First-principles data

When Rb2SrPbBr6 (space group P21/c) (-1.2% uniaxial strain along [100]) is calculated with PBE, the calculated smallest direct gap is 2.634 eV. We ran LDA on the magnesium tin nitride MgSnN2 (space group R3m, no. 160) and found that its volume per atom is 14 Å3/atom. When the neodymium vanadium oxide NdVO3 (space group Pm-3m, no. 221) is calculated with PBEsol, the a-axis lattice constant is 3.804 Å, the density ρ is 7.338 g/cm^3, the nearest-neighbor distance averaged over all atoms is 2.059 Å, the shortest Nd–neighbor distance in the first coordination shell is 2.690 Å and the longest Nd–neighbour distance in the first coordination sphere is 2.690 Å. Measurements on NdVO3 (Pm-3m) find a = 3.89 Å (diffraction). Measurements on NdVO3 (perovskite, Pnma) find a density of 6.868 g/cm³ (from unit-cell volume). When MgZnO2 (space group P3m1) (P3m1 order with 33% unlike pairs) is calculated with MACE-MPA-0+D3(BJ) (machine-learned potential), the heat of formation is -2.2 eV per atom. We ran GFN1-xTB (tight binding) on ordered AlP0.4As0.6 (space group Imm2, no. 44) and found that its θ_D from elastic constants is 377.4 K. When LiInSeTe (space group I212121) (+1.5% biaxial strain in the (001) plane) is calculated with MACE-MPA-0 (machine-learned potential), the strain-induced change in total energy is 1.221 meV per atom and the ⟨σ_∥⟩ (tension positive) is 0.422 GPa. When PbMgSeTe (space group R3m) is calculated with LDA, the volume per atom is 32 Å3/atom. We ran PBEsol on YCd3 intermetallic (space group Fm-3m, no. 225) and found that its volume per atom is 22 Å3/atom. When it is measured, the volume is 25.45 Å³/atom (diffraction).